Calculated properties

| formula | symmetry | functional | cell volume per atom [Å³/atom] | expt. |
|---|---|---|---|---|
| monoclinic Fe2GaSb | P21, #4 | SevenNet-0 (machine-learned potential) | 14.5 | - |
| β-GaSe | P63/mmc | DFT-LDA | 24.0 | volume 24.13 Å³/atom (diffraction) |